Computed values

compound & symmetry & case & functional & remark & result & experiment \\
\hline
Cs2NiTeO6 & No. 164 & at 16 GPa & DD-RSH-CAM & - & theoretical smallest direct gap 4.891 eV & - \\
Y6O6TeS2 & No. 162 & at the lattice parameters of Sm6O6TeS2 & HSE06 hybrid DFT & - & theoretical smallest direct gap 3.029 eV & - \\
cesium uranium oxide Cs2UO4 & No. 65 & - & HSE06 hybrid DFT & - & theoretical smallest direct gap 4.026 eV & - \\
C10H10Br4 & P21/c & at 6 GPa & PBEsol+D3(BJ) & - & theoretical smallest direct gap 2.534 eV & - \\
Cs4Sr2Cl4IBr3 & Amm2 & - & DFT (PBEsol) & - & theoretical smallest direct gap 4.205 eV & - \\
C8O4Te2 & No. 58 & +2% (001) biaxial strain & DSH & - & theoretical smallest direct gap 2.840 eV & - \\
Ca3GeSe4 & No. 123 & at the lattice parameters of Ca3SnSe4 & DFT (PBEsol) & - & theoretical smallest direct gap 0.952 eV & - \\
CO2-III & No. 64 & - & HISS & - & theoretical smallest direct gap 9.777 eV; hole mass (harmonic mean over directions) 2.880 m_e & - \\
lanthanum scandium oxide LaScO3 & No. 156 & - & revTPSS & - & theoretical smallest direct gap 3.852 eV & LaScO3 (Pnma): band gap 6.0 eV (onset of optical conductivity) \\
Hg3ZnSe3Te & No. 6 & - & HSE06 hybrid DFT & - & theoretical smallest direct gap 0.335 eV & - \\
Co8P8Te5Se3 & No. 1 & (001) biaxial strain, ε∥ = -3%, ε⊥ = 0 & r2SCAN meta-GGA & doubtful: the cell isn't fully relaxed & theoretical smallest direct gap 0.744 eV & - \\
Al4SnSb2Se & No. 121 & at the lattice parameters of Ga4SnSb2Se & SCAN & - & theoretical smallest direct gap 1.232 eV & - \\